K6Si2O7 (P21/c): calculated and measured properties

Volume: calculated: PET-OMAD-S (machine-learned potential) 16.86 Å³/atom; DFT-PBE 17.75 Å³/atom; CHGNet 0.3.0+D3(BJ) (machine-learned potential) 17.03 Å³/atom; r2SCAN+rVV10 16.24 Å³/atom; DFT-PBEsol 16.85 Å³/atom; DFT-r2SCAN 16.95 Å³/atom; MACE-MPA-0 (machine-learned potential) 17.76 Å³/atom | lab: 17.05 Å³/atom (diffraction)